Q: What does BLYP give for Mg2Si (Fm-3m, #225) (remark: of the electrons alone, at long wavelengths)?
A: The refractive index (RI) is 3.91 and the linear birefringence is 0.000.
In experiments on it, the refractive index is 3.65.

Task: estimate the GGA-PBEsol result for CuB2O4 (I-42d, #122) (remark: of the electrons alone, at long wavelengths).
Answer: refractive index (RI) 2.29 and linear birefringence 0.223
Experiment gives it a refractive index of 1.75 (at 589 nm) and a size of the birefringence of 0.0031 (at 800 nm, 293 K, static birefringence at the 1.55 eV probe energy).

Task: estimate the r²SCAN with independent particles and r²SCAN's gap, at long wavelengths result for rock salt LiBr (Fm-3m, #225) (structure from r2SCAN relaxation).
Answer: refractive index (RI) 1.84 and linear birefringence 0.000
Experimentally, it has a refractive index of 1.784 (at 589 nm, 298 K).

Task: estimate the RPBE result for monoclinic Bi3FeMo2O12 (remark: of the electrons alone, at long wavelengths).
Answer: refractive index (RI) 2.38 and linear birefringence 0.198

Task: estimate the r²SCAN+rVV10 with independent particles and G0W0's gap, at 589 nm result for ZnTe (F-43m) (on the r2SCAN+rVV10 structure).
Answer: refractive index (RI) 2.87 and linear birefringence 0.000
Experimentally, it has a refractive index of 2.98 (visible).

Task: estimate the LDA result for rutile-type MnF2 (remark: of the electrons alone, at long wavelengths).
Answer: refractive index (RI) 1.86 and linear birefringence 0.0697
Experiment gives MnF2 (P42/mnm) a refractive index of 1.476 (rutile, single crystal) and a size of the birefringence of 0.029 (at 632 nm).

Task: estimate the r²SCAN with independent particles and HSE06's gap, at long wavelengths result for Sr(NO3)2 (Pa-3, #205) (structure from r2SCAN relaxation).
Answer: refractive index (RI) 1.64 and linear birefringence 0.000
In experiments on Sr(NO3)2 (Pa-3), the refractive index is 1.587 (powder, at 589 nm, grain immersion).

Task: estimate the r²SCAN+rVV10 with independent particles and HSE06's gap, at long wavelengths result for B2 CsBr (structure relaxed with r2SCAN+rVV10).
Answer: refractive index (RI) 1.75 and linear birefringence 0.000
Measurements on it find a refractive index of 1.66 (mid-IR optics).